Computed values

compound & symmetry & case & theory & ΔE$_f$ [eV per atom] & measured \\
\hline
La$_2$FeReO$_8$ & I$\bar{4}$ & - & r2SCAN+U & -2.63 & - \\
K$_6$VAsTe$_3$ & P6$_3$mc & - & r2SCANh & -1.04 & - \\
Cs$_2$CoH$_7$ & Imm2 & - & r²SCAN & -0.22 & - \\
perovskite SrBiO$_3$ & - & - & r2SCAN+D3 & -2.05 & - \\
CuMg$_2$AlSe$_4$ & Pmn2$_1$ & - & r²SCAN & -1.10 & - \\
FeTcF$_6$ & P$\bar{1}$ & - & r2SCAN+U & -2.52 & - \\
Cs$_3$LiSi$_5$ & Imm2 & without spin polarization & r²SCAN & -0.07 & - \\
CsVOS$_2$ & Pbcm & - & GGA-PBE & -1.42 & - \\
Be4GaNTe4 & I-4 & - & r²SCAN & -0.49 & - \\
CsCuCl3 & Pm-3m & - & r2SCAN+rVV10 & -1.45 & - \\
Ti$_2$CoH$_6$ & Fm$\bar{3}$m & - & r²SCAN & -0.25 & - \\
NiIr$_5$Si$_4$ & P3m1 & - & r²SCAN & -0.36 & - \\
ordered PBr$_{3.5}$Cl$_{5.5}$ & P1 & - & r2SCAN+D4 & -0.47 & - \\
Fe$_2$SiO$_4$ spinel & - & - & r²SCAN & -2.02 & formation enthalpy -1472 kJ/mol (298.15 K) \\
Nb2B2H & Pmmn & no spin & r²SCAN & -0.64 & - \\
Tl$_2$Ba$_3$O$_5$Br$_2$ & I4/mmm & - & r²SCAN & -1.97 & - \\
Li5CuTe3 & Imm2 & - & r²SCAN & -0.97 & - \\
CsCu(ClO$_4$)Cl$_2$ & Cmcm & - & r²SCAN & -0.72 & - \\
Ca3SnN & Pm-3m & - & GGA-PBE & -0.80 & - \\
Hg$_3$O$_2$F$_2$ & P$\bar{1}$ & - & r2SCAN+D4 & -0.92 & - \\
Hg3Se2Br2 & I213 & - & r2SCAN+D4 & -0.45 & - \\
NpMoB$_4$ & Cmmm & - & r²SCAN & -0.57 & - \\
MnVO$_3$ & Cmcm & - & PBE+U & -2.38 & - \\
Na$_2$LiBe$_3$As$_3$ & P$\bar{6}$m2 & - & r2SCAN+rVV10 & -0.51 & - \\
Rh9Te & P4/nmm & no spin & GGA-PBE & -0.04 & - \\
Na$_2$CaSnSe$_4$ & P2/m & - & r2SCAN+rVV10 & -1.25 & - \\
Rb$_5$TlO$_4$ & Cmc2$_1$ & - & r²SCAN & -1.17 & - \\
PbVO$_3$ & Pnma & - & r2SCAN+U & -2.01 & - \\
Nb$_5$Te$_4$ & I4/m & - & r²SCAN & -0.44 & - \\
BiCdO$_2$I & P4/nmm & - & r2SCAN+rVV10 & -0.98 & - \\
Cu$_2$FeS$_6$ & Pnnm & - & GGA-PBE & -0.21 & - \\
CaRu$_2$B$_2$ & Fddd & - & r²SCAN & -0.40 & - \\